Computed values

Within DFT-r2SCAN, PuCaF6 (#38) is found to have an average volume per atom of 12.5 A^3/atom.
calcite-type InBO3 (R-3c) was studied in DFT-PBE, where its average volume per atom equals 10.9 A^3/atom. As measured, it has a volume of 10.36 Å³/atom (296 K, diffraction).
Within r2SCAN+rVV10, CaAlGeH (R-3m) is found to have an average volume per atom of 18.6 A^3/atom.
Within DFT-r2SCAN, Cs2S (#61) is found to have an average volume per atom of 42.0 A^3/atom. Experiment gives Cs2S (Pnma) a volume of 39.93 Å³/atom (diffraction).
Cr8O21 (#1) was studied in r2SCAN+U, where its average volume per atom equals 15.9 A^3/atom.
Within r2SCAN+U, CoNiCl4 (#10) is found to have an average volume per atom of 19.9 A^3/atom.
ThCl4 (#97) was studied in r2SCAN+rVV10, where its average volume per atom equals 25.1 A^3/atom. Experiment gives ThCl4 (I41/amd) a volume of 26.88 Å³/atom (diffraction).
AlVOs2 (#221) was studied in DFT-r2SCAN, where its average volume per atom equals 13.5 A^3/atom.
VNbF6 (#149) was studied in r2SCAN+U, where its average volume per atom equals 13.3 A^3/atom.
CsInHfF6 (P3m1) was studied in DFT-HSE06, where its average volume per atom equals 19.8 A^3/atom.
LiBH4 (#216) was studied in DFT-PBE, where its average volume per atom equals 8.4 A^3/atom.
Ru2BaGe2 (#139) was studied in DFT-r2SCAN, where its average volume per atom equals 21.3 A^3/atom.
Within DFT-r2SCAN, orthorhombic Ni2BaP4 is found to have an average volume per atom of 17.6 A^3/atom.
H2SiO (#63) was studied in r2SCAN+D4, where its average volume per atom equals 11.9 A^3/atom.
Within r2SCAN+rVV10, BiMn4KAs2 (#99) is found to have an average volume per atom of 23.1 A^3/atom.
Within DFT-PBE, Sc2H (#164) is found to have an average volume per atom of 17.2 A^3/atom.